Simulation summary

Compound	Space group	Case	Theory	Remark	Result	expt.
simple cubic Bi	-	-	GGA-PBE	-	bulk elastic modulus 47 GPa	Bi (R-3m): bulk modulus 30 GPa
NbO2	P-3m1	-	PBE+D3(BJ)	-	frequency of the lowest Γ-point optical mode (negative values denote imaginary frequencies) 229.9 1/cm	-
Ga2AlN3	P3m1	-1.5% uniaxial strain along [11-20]	r²SCAN+D3(BJ)	-	V/N 11.1 Å³ per atom	-
LuScFe4O8	C2/m	-	PET-OMat-S (machine-learned potential)	not the ground state	V/N 12.4 Å³ per atom	-
GaAlO3	#8	ε_biax = -0.75% in the (001) plane	PBE0@PBE	-	calculated lowest direct band-gap energy E_dir 5.978 eV	GaAlO3 (alloy, R-3c): band gap 6.45 eV (film, XPS energy-loss onset)
Mg2Pt	#180	ε_biax = -1% in the (10-10) plane	GGA-PBEsol	-	density of states within about 0.4 eV of the Fermi energy 0.344 states/eV per atom; strain energy per atom 1.982 meV per atom; average in-plane stress (σ_xx + σ_yy)/2 (tensile > 0) -1.728 GPa	-
Al2SeS	R3m	-	r²SCAN+rVV10	-	V/N 23.3 Å³ per atom	-
NiS3	#47	-	GGA-PBE	-	density of states within about 0.2 eV of the Fermi energy 0.522 states/eV per atom	-
rhombohedral MoS2	-	+2.4% uniaxial deformation along [11-20]	PET-OMAD-S+D3(BJ) (machine-learned potential)	-	V/N 16.4 Å³ per atom	unstrained MoS2 (R3m): volume 17.73 Å³/atom (diffraction)
Sr2SnTiO6	#25	with the lattice vectors of Ba2SnTiO6	r²SCAN	-	average distance from each atom to its closest neighbor 2.120 Å; average distance from the Sr site to its 12 nearest neighbors 2.888 Å	-
PtSSe	#164	ordering with P-3m1 symmetry, 12% of pairs unlike	r²SCAN	-	density of states within about 0.4 eV of the Fermi energy 0.163 states/eV per atom	-
TiO2-II	#60	uniaxial strain ∥ [001]: +1.6%, transverse dimensions constant	GGA-PBEsol	-	ε_s 84.0	unstrained TiO2 (rutile, P42/mnm): static permittivity 100 (298 K)
NbCrN	#129	ε_biax = -1% in the (001) plane	GGA-PBE	-	V/N 11.1 Å³ per atom	unstrained NbCrN (P4/nmm): volume 11.36 Å³/atom (diffraction)
CAsH6F	-	sheet	GGA-PBE	-	calculated lowest direct band-gap energy E_dir 4.463 eV	-
Sr3YSi8	R32	-	GGA-PBE	-	V/N 22.8 Å³ per atom	-
L10 NiCu	#123	uniaxial strain ∥ [110]: +1%, transverse dimensions constant	GGA-PBEsol	-	⟨v_F⟩ 2.787 10⁵ m/s; strain energy per atom 0.833 meV per atom; stress along the uniaxial loading direction (positive for tension) 2.395 GPa	-
hexagonal GeSb4Te7	#164	ε_biax = +0.5% in the (0001) plane	rev-vdW-DF2	-	V/N 31.8 Å³ per atom	-
HgMg2STe2	#156	-	GGA-PBE	-	elastic stiffness coefficient c33 65.99 GPa; elastic stiffness coefficient c44 12.44 GPa; ν_VRH 0.338; longitudinal sound speed in the polycrystalline material 3.461 km/s; transverse acoustic velocity v_T in polycrystalline form 1.712 km/s; Debye temperature derived from elastic moduli 181.8 K	-
Ru3Co	#44	-3% uniaxial deformation along [010]	PET-OMat-S (machine-learned potential)	-	V/N 12.9 Å³ per atom	-
Mn5S4Se	R3m	-	MACE-MPA-0 (machine-learned potential)	-	G_VRH 9.22 GPa; Hill Young's modulus E_H 25.16 GPa; elastic stiffness coefficient c11 48.87 GPa; elastic stiffness coefficient c12 25.80 GPa; elastic stiffness coefficient c13 20.66 GPa; elastic stiffness coefficient c33 48.33 GPa	-
Sc3AlN4	#12	-	WC	-	calculated lowest direct band-gap energy E_dir 1.292 eV	-
LaYLu2O6	#123	-	MACE-MPA-0 (machine-learned potential)	-	V/N 14.9 Å³ per atom	-
LuY2N3	#164	-	MACE-MPA-0 (machine-learned potential)	-	V/N 14.4 Å³ per atom	-
WTi2VO8	#12	ε_biax = -0.5% in the (010) plane	PW91	-	density of states within about 0.4 eV of the Fermi energy 0.500 states/eV per atom; degree of spin polarisation around E_F 44.78 %; largest local magnetic moment (spin contribution) 1.745 μB	-
Pd6AlBBi	#174	-	GGA-PBEsol	-	ΔH_f -0.41 eV/atom	-
In6P5As	#21	ε_biax = -2.4% in the (001) plane	r²SCAN	-	frequency of the lowest Γ-point optical mode (negative values denote imaginary frequencies) 58.31 1/cm	-
AlGaB2As4	#111	-	GGA-PBEsol	-	frequency of the lowest Γ-point optical mode (negative values denote imaginary frequencies) 103.5 1/cm	-
Al3NP2	#156	ε_biax = +3% in the (0001) plane	GGA-PBE	-	a 3.744 Å; c-axis lattice parameter 8.887 Å; crystallographic density D_x 2.415 g/cm3; average distance from each atom to its closest neighbor 2.169 Å; shortest center-to-vertex distance in the P coordination polyhedron 2.329 Å; longest P–neighbour distance in the first coordination sphere 2.369 Å	-
Nb5As6	#193	-	PET-OMat-S (machine-learned potential)	-	elastic stiffness coefficient c44 65.04 GPa; ν_VRH 0.287; longitudinal sound speed in the polycrystalline material 4.529 km/s; transverse acoustic velocity v_T in polycrystalline form 2.474 km/s; Debye temperature derived from elastic moduli 307.6 K	-
LiSbF6	#148	-	PBE0@PBE	-	calculated lowest direct band-gap energy E_dir 8.346 eV	-
SnS2	Fd-3m	-	AM05	doubtful	average ε_∞ 6.888; directionally averaged long-wavelength refractive index 2.624	SnS2 (P-3m1): electronic permittivity 7.6 (in the basal plane, infrared reflectivity), refractive index 2.16 (at 589 nm, least principal value)
SrCo3O4	Pm-3m	-	PET-OMat-S (machine-learned potential)	-	G_VRH 64.27 GPa; Hill Young's modulus E_H 165.8 GPa; elastic stiffness coefficient c11 225.8 GPa; elastic stiffness coefficient c12 84.28 GPa; elastic stiffness coefficient c44 60.28 GPa; ν_VRH 0.290	-